Calculated properties

Formula, Symmetry, Case, Functional, Remark, Theoretical lowest direct band-gap energy E_dir [eV], measured
MgCd2Zn2S5, R3m, -, optB88-vdW, -, 1.333, -
ordered Ge₀.₅Si₀.₅O₂, Cmmm, on the lattice of SnSiO4, HSE06 hybrid DFT, -, 2.716, -
Bi₂OTeCl₂, P4̄m2, -, DFT (PBE), -, 0.858, -
TiWO₅, I4mm, -, optB88-vdW, -, 0.699, -
In₃Al₃PAs₅, Cm, -1.5% uniaxial strain along [001], HSE06@PBE, -, 1.482, -
SnS, F4̄3m, -, RPBE, -, 0.934, "SnS (orthorhombic layered, Pnma): smallest direct gap 1.33 eV (single crystal, 300 K, spectroscopic ellipsometry)"
t-HfO₂, -, -, DFT (PBEsol), -, 4.676, HfO2 (phase not stated): smallest direct gap 5.9 eV
TiSiC₂, R3m, -, rVV10, doubtful: the gap is so narrow that the bands may be crossed or inverted, 0.175, -
Na₂TaNbO₆, Pmm2, at 9 GPa, WC, -, 2.175, -
GeSb2Se2Te2, -, "sheet, -1% uniaxial strain in its plane, at right angles to a shortest lattice vector", r2SCAN meta-GGA, -, 0.666, -
ordered CdS₀.₇₅Te₀.₂₅, Cm, at 4 GPa, DFT-LDA, -, 0.369, -
Al4N3F3, C2, -1% biaxial strain in the (001) plane, DFT (PBE), -, 3.142, -
ordered Sn₀.₅Ge₀.₅O₂, Cmmm, -, DFT-LDA, -, 0.587, -
Ge₃N₄, I4̄3d, -, HSE06 hybrid DFT, -, 3.000, -
WSSe, P6̄m2, -, HSE06@PBE, -, 2.019, "WSSe (alloy, P63/mmc): optical gap 1.77 eV (1 layer, micro-photoluminescence peak)"
BaSrHf₂O₆, P4/mmm, +2% uniaxial strain along [110], DFT-LDA, "doubtful: the cells may differ in a second way, such as a distortion that only some of them made, so their differences needn't come from the stated change", 3.647, -